Calculated properties

NbTaC2 (P3m1) | DFT (PBEsol) | average volume per atom: 13.8 Å³ per atom
chalcopyrite CuAlSe2 (I-42d), +1% uniaxial strain along [001] | r2SCAN meta-GGA | average volume per atom: 21.6 Å³ per atom [experiment: unstrained CuAlSe2 (I-42d): volume 21.54 Å³/atom (diffraction)]
orthorhombic TaTi₃C₂Ge₂ (Pmm2, orthorhombic) | r2SCAN meta-GGA | average volume per atom: 14.3 Å³ per atom
orthorhombic Ti₅TaRu₆ (Cmmm, orthorhombic) | PET-OMat-S (machine-learned potential) | average volume per atom: 14.9 Å³ per atom
Sc2Te3 (Fddd), at 1 GPa | PET-OMAD-S (machine-learned potential) | average volume per atom: 27.8 Å³ per atom [experiment: Sc2Te3 (Fddd) at ambient pressure: volume 29.41 Å³/atom (298 K, diffraction)]
monoclinic LaBiH₂I₄ (C2/m, monoclinic) | rVV10 | average volume per atom: 29.6 Å³ per atom
tetragonal Li₂MoS₄ (I4̄2m, tetragonal) | rev-vdW-DF2 | average volume per atom: 23.7 Å³ per atom
Hf6CuTe2 (P-62m) | SG4 | average volume per atom: 20.1 Å³ per atom
SrCuBi (P-6m2) | PET-MAD-S 1.6 (machine-learned potential) | average volume per atom: 28.0 Å³ per atom
tetragonal LiBSe₂ (I4̄2d, tetragonal) | PBEsol+D3(BJ) | average volume per atom: 16.8 Å³ per atom
rhombohedral ZnMn₂TiO₆ (R3, rhombohedral), (0001) biaxial strain, ε = -0.75% | r²SCAN+rVV10 | average volume per atom: 10.0 Å³ per atom
cubic AlPd₃ (Pm3̄m, cubic) | DFT (PBEsol) | average volume per atom: 14.3 Å³ per atom
triclinic In₂Ga₂B₄AsP₇ (P1, triclinic), P1 ordering, 17% unlike pairs | HSE06 hybrid DFT | average volume per atom: 16.8 Å³ per atom
monoclinic Ag₂CdGeS₃Se (Cm, monoclinic) | HSEsol | average volume per atom: 23.1 Å³ per atom
tetragonal ordered MgSn₀.₅Si₀.₅N₂ (I4̄2m, tetragonal), at 1.5 GPa | DFT (PBEsol) | average volume per atom: 12.0 Å³ per atom
cubic Rh₇Au (Fm3̄m, cubic) | GFN1-xTB (tight binding) | average volume per atom: 14.7 Å³ per atom
triclinic Pb₃HgSe₄ (P1, triclinic) | DFT (PBEsol) | average volume per atom: 27.8 Å³ per atom
cubic perovskite BaBiO₃ | PET-MAD-S 1.6 (machine-learned potential) | average volume per atom: 16.5 Å³ per atom [experiment: BaBiO3 (C2/m): volume 16.51 Å³/atom (diffraction)]
tetragonal Ca₃Hf₂S₇ (I4/mmm, tetragonal) | DFT (PBEsol) | average volume per atom: 23.3 Å³ per atom
monoclinic Ag₄Au₅Zn (P2/m, monoclinic) | r²SCAN+rVV10 | average volume per atom: 16.7 Å³ per atom
trigonal Ni₂PtAl₃ (P3m1, trigonal), (101̄0) biaxial strain, ε = +1% | DFT (PBEsol) | average volume per atom: 13.5 Å³ per atom
orthorhombic CuSn₂Te₃ (Immm, orthorhombic) | PET-OMAD-S (machine-learned potential) | average volume per atom: 26.4 Å³ per atom
monoclinic Sr₆AsP₂At₃ (C2/m, monoclinic), C2/m ordering, 67% unlike pairs | HSE06 hybrid DFT | average volume per atom: 36.5 Å³ per atom
hexagonal Ba₃RhC₃N₃ (P6₃/m, hexagonal), at 6 GPa | r2SCAN meta-GGA | average volume per atom: 19.7 Å³ per atom
beta′-TaRu | WC | average volume per atom: 15.6 Å³ per atom [experiment: volume 15.96 Å³/atom (diffraction)]
orthorhombic Ag₂PdO₂ (Immm, orthorhombic) | PET-MAD-S 1.6 (machine-learned potential) | average volume per atom: 13.7 Å³ per atom [experiment: volume 13.56 Å³/atom (diffraction)]
WCu3 (Fm-3m), -2.4% biaxial strain in the (001) plane | r²SCAN-L | average volume per atom: 12.8 Å³ per atom
monoclinic Cu₄CoSn₂S₇ (C2, monoclinic) | r2SCAN meta-GGA (remark: not the ground state) | average volume per atom: 19.6 Å³ per atom
rhombohedral KScBi₂O₆ (R3, rhombohedral), R3 ordering, 38% unlike pairs | SevenNet-l3i5 (machine-learned potential) | average volume per atom: 15.1 Å³ per atom
L12 PtNi3 (Pm-3m), -1% biaxial strain in the (111) plane | DFT (PBEsol) | average volume per atom: 11.5 Å³ per atom
rhombohedral In₄NPSb₂ (R3m, rhombohedral), (0001) biaxial strain, ε = +1.5% | r2SCAN meta-GGA | average volume per atom: 28.0 Å³ per atom
rhombohedral Cd₆Co (R3̄, rhombohedral) | SevenNet-l3i5 (machine-learned potential) | average volume per atom: 20.1 Å³ per atom